ordered MgAs$_{0.5}$P$_{3.5}$ [P1], under uniaxial strain of -1% in the [001] direction by PET-OMAD-S (machine-learned potential) => atomic volume 19.6 Å³/atom
Hf$_5$FeAg$_4$ [P4/mmm] by DFT (PBEsol) => atomic volume 18.1 Å³/atom
Zr$_2$TiTaS$_8$ [P$\bar{3}$m1], in the unit cell of Zr$_2$TiVS$_8$ by HSE06+D3(BJ) => computed E$_{gap}$ 0.00 eV
SrGaSiH [P3m1], (10$\bar{1}$0) biaxial strain, ε = -1.2% by rev-vdW-DF2 => E$_{strained}$ − E$_{unstrained}$ 2.004 meV/atom, average in-plane stress (tensile positive) -1.413 GPa
Bi$_2$O$_2$S [Pnnm] by N12 => optical absorption threshold at 10 per micron 2.075 eV, reflectance at 589 nm 38.07 %, real part of the complex refractive index at 589 nm 4.148, extinction coefficient at 589 nm 0.537, real part of the complex refractive index at 193 nm 1.235, extinction coefficient at 193 nm 2.016
YTi2Co2 [I4/mmm] by PBEsol+DMFT => max. long-lived d moment (PM state) 0.103 μB, max. d-shell μ$_{inst}$ 1.641 μB, QP mass enhancement 1.163
C7H3ClN2O2 [P-1] by r2SCAN+D3(BJ) => atomic volume 12.2 Å³/atom [expt.: volume 12.91 Å³/atom (294 K, diffraction)]
Li$_2$Al [Cmcm], in the unit cell of Ti$_2$Al by LDA+SOC (remark: doubtful: a control may not isolate what it is meant to, or may not be quite as described) => density of states N(E) averaged over approximately E$_F$ ± 0.2 eV 0.344 states/eV per atom
α-As2Te3 [C2/m], +3% uniaxial strain along [001] by HSE06+D3(BJ) => computed direct gap E$_g$,dir 0.895 eV [expt.: unstrained As2Te3 (monoclinic, C2/m): band gap 1.0 eV (0 K)]
Li2O [Pnma] by r2SCAN meta-GGA => atomic volume 7.6 Å³/atom [expt.: Li2O (Fm-3m): volume 8.26 Å³/atom (diffraction)]
LuAsSb [P4/nmm] by HSE06 hybrid DFT => computed E$_{gap}$ 0.00 eV
TiRu$_2$Ni$_3$Al$_4$ [P4mm] by SevenNet-0 (machine-learned potential) (remark: without LO-TO splitting) => maximum zone-center phonon frequency (no LO-TO splitting) 371 cm^-1
Ti2Al3Ir3 [R-3m] by DFT (PBEsol) (remark: without LO-TO splitting) => maximum zone-center phonon frequency (no LO-TO splitting) 380 cm^-1
Ru$_2$Co$_3$Pd$_2$ [C2/m], in the unit cell of Fe$_2$Co$_3$Pd$_2$ by r2SCAN meta-GGA => density of states N(E) averaged over approximately E$_F$ ± 0.2 eV 0.982 states/eV per atom, spin polarization near the Fermi level -29.34 %, maximum local spin moment 1.981 μB
InSeBr [P21/m] by r2SCAN+D3(BJ) => formation enthalpy -0.92 eV per atom
AgCo$_7$ [P$\bar{6}$m2] by r2SCAN+rVV10 => net magnetic moment μ 1.58 μB/atom
Sr$_2$LuInTe$_4$ [Cmmm], P2/m-ordered, unlike-pair fraction 62% by r2SCAN meta-GGA => atomic volume 35.8 Å³/atom
Ni [Fm-3m], +1.5% biaxial strain in the (110) plane, other dimensions held by DFT (PBEsol) => nearest-neighbor distance averaged over all atoms 2.448 angstrom, d$_{min}$(Ni–first shell) 2.448 angstrom, maximum distance from Ni to its first-shell neighbors 2.484 angstrom
CsHgScCl$_6$ [P312] by evGW@r2SCAN => computed E$_{gap}$ 6.28 eV
Nb3TeI7 [P3m1], +1.6% uniaxial strain along [11-20] by r2SCAN+D3(BJ) => effective mass of electrons 0.95 m0
HfSn$_2$Te$_6$ [C2/m], under uniaxial strain of -0.5% in the [001] direction by DFT-LDA => computed E$_{gap}$ 0.00 eV
La2Lu2SiGeO [I4mm] by DFT (PBEsol) => density of states N(E) averaged over approximately E$_F$ ± 0.4 eV 0.725 states/eV per atom
La$_3$MnSb$_5$ [P6$_3$/mcm], in the unit cell of La$_3$TiSb$_5$ by DFT (PBEsol) => net magnetic moment μ 0.37 μB/atom
CoPdNi [Imm2], +1.6% biaxial strain in the (001) plane by DFT (PBEsol) => net magnetic moment μ 0.93 μB/atom